Calculated properties

Calculations on La7Ga16TaO36 in No. 1 with r2SCAN meta-GGA yield an energy of formation of -2.6 eV/atom.
Experiment gives BaFe12O19 (P63/mmc) a volume of 10.55 Å³/atom (diffraction). Calculations on magnetoplumbite-type BaFe12O19 with r2SCAN+U yield a volume of 11 Å³/atom.
With HSE06 hybrid DFT, we obtain for Li2Ti4O9 in No. 165 a calculated band gap of 4.7 eV.
With vdW-DF3-opt2, we obtain for TaTeS(001) in No. 10 a work function of 4.8 eV.